Formula & Space group & Case & measured & Theory & Remark & Result \\
\hline
chalcopyrite silver thiogallate & I-42d & - & electronic permittivity 5.7 (chalcopyrite), refractive index 2.4 (chalcopyrite) & GGA-PBEsol & doubtful & mean electronic relative permittivity 7.514; long-wavelength refractive index (mean over directions) 2.741 \\
PdV2S4Se2 & - & sheet, on the lattice of PdTa2S4Se2 & - & GGA-PBE & - & density of states within about 0.2 eV of the Fermi level 0.239 states/eV per atom \\
Mg$_3$ZnO$_4$ & Pmm2 & -0.75% biaxial strain parallel to (010) & - & HSE06@PBE & - & calculated smallest direct gap 4.513 eV \\
ReSSe & - & sheet & - & GGA-PBEsol & - & mean distance to the nearest neighbour 2.433 Å; height between the outermost atoms 3.438 Å; lattice constant a 3.074 Å; mean distance from the Re site to its 6 nearest neighbours 2.474 Å \\
barium neodymium niobate (Ba$_2$NdNbO$_6$) & C2/m & - & volume 15.69 Å³/atom (diffraction) & GGA-PBE & - & volume 16.0 Å³ per atom \\
HfTiSi$_4$ & Amm2 & - & - & r²SCAN & - & density of states within about 0.2 eV of the Fermi level 0.211 states/eV per atom \\
tin monoselenide (SnSe) & P4/nmm & - & SnSe (Pnma): density 6.18 g/cm³ (theoretical (fully dense) density) & rev-vdW-DF2 & - & density 5.969 g/cm³; mean distance to the nearest neighbour 2.890 Å; lattice constant a 5.155 Å; lattice constant c 4.139 Å; mean distance from the Se site to its 4 nearest neighbours 2.890 Å \\
calcite-type vanadium borate & - & ferromagnetic (0001) planes stacked antiferromagnetically & - & AM05 & doubtful: it includes the strain energy of another functional's geometry & energy relative to the ferromagnetic start 201.7 meV per V atom \\
In$_3$Al$_3$PSb$_5$ & P3m1 & - & - & PET-MAD-S 1.6 (machine-learned potential) & - & volume 30.5 Å³ per atom \\
antimony triiodide (SbI$_3$) & - & nanosheet, +1.6% in-plane biaxial strain & - & PET-OMat-S (machine-learned potential) & - & lowest optical phonon at the zone centre (negative if imaginary) 26.44 cm⁻¹ \\
Zr$_3$Si$_3$N$_8$ & R3 & - & - & GGA-PBEsol & without LO-TO splitting & highest zone-center phonon 888 cm⁻¹ \\
layered perovskite potassium tetrafluoronickelate & - & - & - & GGA-PBEsol & - & formation energy -2.34 eV per atom \\
spinel cadmium indate & - & - & volume 13.75 Å³/atom (diffraction) & GGA-PBE & - & volume 14.4 Å³ per atom \\
Ba$_2$OFCl & Cmme & - & - & GGA-PBE & - & formation energy -2.93 eV per atom \\
BaCrSb2 & I4/mmm & - & - & PET-OMat-S (machine-learned potential) & not the ground state & lowest optical phonon at the zone centre (negative if imaginary) -102.4 cm⁻¹ \\
Li$_2$In & Cmcm & - & - & PET-OMat-S (machine-learned potential) & - & volume 18.7 Å³ per atom \\